Crystal & Space group & System & Functional & Remark & Result & experiment \\
\hline
ZnAsSe$_2$S & P$\bar{1}$, #2 & at the lattice parameters of ZnPSe$_2$S & r2SCAN+D3(BJ) & without LO-TO splitting & top zone-centre optical mode 420 cm⁻¹ & - \\
Al$_2$Ag$_2$SSe$_3$ & C2, #5 & - & PET-OMAD-S (machine-learned potential) & - & Hill-averaged shear modulus G$_H$ 17.12 GPa; E$_{VRH}$ 46.20 GPa; Γ-point frequency of the computational cell's topmost phonon branch 408.7 cm⁻¹; Poisson's ratio (Hill) 0.349; longitudinal sound speed in the polycrystalline material 3.907 km/s; transverse elastic wave velocity in the polycrystal 1.881 km/s & - \\
AuNi$_2$La$_3$ & P4/mmm, #123 & - & MACE-MPA-0 (machine-learned potential) & - & Hill-averaged shear modulus G$_H$ 8.63 GPa; E$_{VRH}$ 24.61 GPa; elastic modulus C$_{11}$ 85.55 GPa; elastic modulus C$_{12}$ 40.14 GPa; elastic modulus C$_{13}$ 42.24 GPa; elastic modulus C$_{33}$ 80.44 GPa & - \\
zircon-type ScVO4 & I41/amd & at 8 GPa & HSE06 & - & lattice parameter a 6.666 angstrom; c-axis length 6.028 angstrom; crystal density 3.966 g/cc; average nearest-neighbor distance ⟨d$_{NN}$⟩ 1.747 angstrom; minimum first-shell distance around Sc 2.088 angstrom; distance from scandium to the furthest atom in its first coordination sphere 2.329 angstrom & ScVO4 (I41/amd) at ambient pressure: a = 6.8, c = 6.153 Å (powder X-ray diffraction), density = 3600 kg/m³ \\
ferroelectric LiNbO3 & R3c & - & PBEsol+DMFT & - & maximum long-time d-shell magnetic moment in the paramagnetic phase 0.000 μB; instantaneous d-shell moment (maximum over sites) 1.360 μB & - \\
SrGeP2O8 & C2/m & - & r2SCAN+D3(BJ) & - & E$_f$ -2.59 eV per atom & - \\
Zn$_6$CdPd$_2$ & P$\bar{6}$2m, #189 & - & PBEsol & - & D(E) averaged from about 0.2 eV below to about 0.2 eV above E$_F$ 0.305 states/eV per atom & - \\
AsSBr & P2$_1$/m, #11 & - & rVV10 & - & calculated direct band gap 1.306 eV & - \\
Ga$_2$SeS & R3m, #160 & - & PBEsol+D3 & - & E$_f$ -0.67 eV per atom & - \\
Ru$_3$Zr$_2$Hf & P4/mmm, #123 & ε_[001] = -4.5%, uniaxial & HSE06 & - & calculated band gap E$_g$ 0.00 eV & - \\
AlIn$_3$Zn$_2$O$_8$ & R$\bar{3}$m, #166 & - & PBEsol & - & total (electronic + ionic) dielectric constant 11.7 & - \\
GaAl2B2P5 & R3m & - & TPSS & doubtful: it includes the strain energy of another functional's geometry & E$_f$ -0.26 eV per atom & - \\